DFT results

formula; symmetry; case; functional; remark; result; measured
Ga2Al5As2Sb5; R3m; +2.4% uniaxial strain along [0001]; DFT-HSE06; -; "calculated smallest direct gap 0.920 eV; energy relative to the unstrained cell 5.314 meV/atom; uniaxial stress, positive in tension 2.590 GPa"; -
InAl2P3; Imm2; +2.4% biaxial strain in the (001) plane, other dimensions held; M05; -; calculated smallest direct gap 3.382 eV; -
rhombohedral RbSbTe2; R3m; -; DFT-HSE06; -; "calculated smallest direct gap 1.655 eV; hole mass (harmonic mean over directions) 0.952 m_e"; -
tetragonal LiNaCl2; I-42d; -; PBE0; -; calculated smallest direct gap 7.297 eV; -
orthorhombic Ga3BP4; Amm2; -; DFT-PBEsol; -; calculated smallest direct gap 0.799 eV; -
hexagonal SiSn; P-6m2; at 1 GPa; DFT (LDA); -; calculated smallest direct gap 0.207 eV; -
rhombohedral phosphorus (P); R-3m; -; DD-r2SCANH; -; calculated smallest direct gap 4.965 eV; P (black phosphorus (orthorhombic), Cmce): band gap 0.33 eV (4.4 K, scanning tunneling spectroscopy)
BaCaBO3F; P-6; -; r2SCAN0; -; calculated smallest direct gap 6.040 eV; -
trigonal MgCdZnO3; P3m1; at 15 GPa; PBEsol0; -; calculated smallest direct gap 2.709 eV; -
BF2; P21/c; at 4 GPa; r2SCAN+D3(BJ); -; calculated smallest direct gap 5.485 eV; -
tetragonal thorium nitride bromide (ThNBr); P4/nmm; -; MGGAC; -; calculated smallest direct gap 3.286 eV; -
tetragonal Ca4AsTe2Cl; I4/mmm; -; AK13; -; calculated smallest direct gap 2.582 eV; -
YOBr; P4/nmm; -; GW (G0W0@r2SCAN); -; calculated smallest direct gap 6.688 eV; -
orthorhombic Ti3Pt3GeSi2; Imm2; -; DFT-HSE06; -; calculated smallest direct gap 1.832 eV; -
orthorhombic Sc2InYN4; Cmmm; -; DFT-HSE06; -; calculated smallest direct gap 1.833 eV; -
hexagonal CsKPdGe2; P-6m2; +1% biaxial strain in the (10-10) plane; DFT-r2SCAN; -; calculated smallest direct gap 0.553 eV; -
trigonal FrAg3S2; P-3m1; -; DD-RSH-CAM+SOC; -; calculated smallest direct gap 4.143 eV; -
GaAlO2; R-3m; -2.4% uniaxial strain along [1-100]; DFT-HSE06; doubtful; calculated smallest direct gap 1.145 eV; -
B3 beryllium selenide; -; +2.25% shear strain between [001] and [110]; DSH; -; calculated smallest direct gap 5.732 eV; unstrained BeSe (zincblende, F-43m): smallest direct gap 5.5 eV (direct gap at zone centre)
CdB2O4; Cccm; +1.6% uniaxial strain along [100]; DFT-HSE06; -; calculated smallest direct gap 4.949 eV; -
cubic aluminum arsenide; -; at 3 GPa; GW (G0W0@PBE); -; calculated smallest direct gap 3.292 eV; AlAs (cubic, F-43m) at ambient pressure: smallest direct gap 2.95 eV
tetragonal BeCdSe2; P-4m2; -0.5% biaxial strain in the (001) plane; B3PW91; -; calculated smallest direct gap 2.815 eV; -
TlPbI3; R-3; -; DFT (LDA); -; calculated smallest direct gap 2.221 eV; TlPbI3 (Cmcm): band gap 2.3 eV
rhombohedral K4AgCl5; R-3m; -; PBEsol0; -; "calculated smallest direct gap 5.096 eV; shear modulus (Hill average) 7.55 GPa; Young's modulus (Hill average) 20.50 GPa; elastic constant C11 30.91 GPa; elastic constant C12 22.86 GPa; elastic constant C13 18.69 GPa"; -